Simulation summary

Ti3CN2 (P-3m1, #164) | revPBE (remark: doubtful: it includes the strain energy of another functional's geometry) | energy of formation -1.50 eV/atom
TiSnS4 (P2/m, #10) | r2SCAN+rVV10 | energy of formation -1.03 eV/atom
SnBiInTe4 (R3m) | r2SCAN (remark: doubtful: it includes the strain energy of another functional's geometry) | energy of formation -0.30 eV/atom
Nb2AsP (Imm2, #44) | PBE | energy of formation -0.86 eV/atom
Sn3GeSi4C8 (R3m, #160) | PBEsol+D3 (remark: doubtful: it includes the strain energy of another functional's geometry) | energy of formation 0.36 eV/atom
Sn2S3Se (Ima2, #46) | PET-OMAD-S (machine-learned potential) | energy of formation -0.41 eV/atom
Mg4Cd2SSe2Te3 (Cm) | PET-OMAD-S (machine-learned potential) | energy of formation -0.83 eV/atom
GeSiO4 (C222_1, #20) | vdW-DF2 | energy of formation -2.09 eV/atom
Cs2Cd2I5Br (I4/mmm, #139) | MACE-MPA-0 (machine-learned potential) | energy of formation -1.15 eV/atom
rock-salt PbTe (Fm-3m) | PET-OMat-S (machine-learned potential) | energy of formation -0.41 eV/atom; vs experiment: formation enthalpy = -70.6 kJ/mol (at 298 K)
Mg3Cd3Se4S2 (Cm) | PBE+D2 (remark: doubtful: it includes the strain energy of another functional's geometry) | energy of formation -0.83 eV/atom
In3GaSeS3 (Pm, #6) | PBE+D3(BJ) | energy of formation -0.58 eV/atom
Cd2SSe (Pmc2_1, #26) | PBEsol | energy of formation -0.59 eV/atom
CaZn2As2 (P-3m1, #164) | PBEsol (remark: doubtful: it includes the strain energy of another functional's geometry) | energy of formation -0.64 eV/atom
GeP (C2/m, #12) | PBE+D3(BJ) | energy of formation -0.02 eV/atom; vs experiment: formation enthalpy = -21 kJ/mol (298.15 K)
IrCoGeSi (P2_1, #4) | LDA (remark: doubtful: it includes the strain energy of another functional's geometry) | energy of formation -0.38 eV/atom
CuGaAl (F-43m, #216) | LDA (remark: doubtful: it includes the strain energy of another functional's geometry) | energy of formation -0.17 eV/atom
Sn5ZnO6 (Pm, #6), 2D slab, 1 layer | SevenNet-l3i5+D3(BJ) (machine-learned potential) | energy of formation -1.21 eV/atom
Al8C4SO3 (R3m, #160) | r2SCAN (remark: doubtful: it includes the strain energy of another functional's geometry) | energy of formation -1.07 eV/atom
Sn2Ge3Si7 (P3m1) | MACE-MPA-0 (machine-learned potential) | energy of formation 0.08 eV/atom
Ni3Fe (I4/mmm, #139) | PBEsol | energy of formation -0.07 eV/atom
Pb2AlTaO6 (Fm-3m, #225) | r2SCAN | energy of formation -2.43 eV/atom
PtNiGeSi (P21) | PET-OMat-S (machine-learned potential) | energy of formation -0.32 eV/atom
TaNbV2O10 (Pm, #6) | LAK (remark: doubtful: it includes the strain energy of another functional's geometry) | energy of formation -2.68 eV/atom